Calculations on In₂GaAl₃N₆ (indium gallium aluminum nitride) in Cm with DFT-PBE yield a cell volume per atom of 13 Å3/atom. With r2SCAN+SOC, we obtain for L12 ScAl3 in Pm-3m a cell volume per atom of 17 Å3/atom. Calculations on ordered AlP₀.₅Sb₀.₅ in R3m with MACE-MPA-0 (machine-learned potential) yield a cell volume per atom of 25 Å3/atom. Calculations on GaIn₂P₂Sb in P3m1 with DFT-r2SCAN yield a cell volume per atom of 27 Å3/atom. Calculations on Li2TaNbO6 in C2 with MACE-MPA-0+D3(BJ) (machine-learned potential) yield a cell volume per atom of 12 Å3/atom. With DFT-PBEsol, we obtain for ordered Na₀.₅Li₀.₅NbO₃ in R3 (-3.6% biaxial strain in the (0001) plane) a cell volume per atom of 11 Å3/atom. Calculations on As₂Cu₄LiP in P4/mmm (at 4 GPa) with PET-OMAD-S (machine-learned potential) yield a cell volume per atom of 17 Å3/atom. With revTPSS, we obtain for Al₂O₃ (aluminum oxide) in R3m (+1.5% biaxial strain in the (0001) plane) a cell volume per atom of 9 Å3/atom. Experimentally, unstrained Al2O3 (R-3c) has a volume of 8.47 Å³/atom (diffraction). With DFT-PBE, we obtain for hexagonal GaP (+0.75% biaxial strain in the (0001) plane) a cell volume per atom of 21 Å3/atom. Experimentally, unstrained GaP (F-43m) has a volume of 20.24 Å³/atom (diffraction). Calculations on ordered SrHf₀.₅Zr₀.₅O₃ in P4/mmm (at 10 GPa) with PET-OMat-S+D3(BJ) (machine-learned potential) yield a cell volume per atom of 13 Å3/atom. Calculations on ordered In₀.₅Al₀.₅N in R3m (at 8 GPa) with DFT-PBE yield a cell volume per atom of 13 Å3/atom. With PET-OMat-S (machine-learned potential), we obtain for MgAl in R-3m a cell volume per atom of 19 Å3/atom.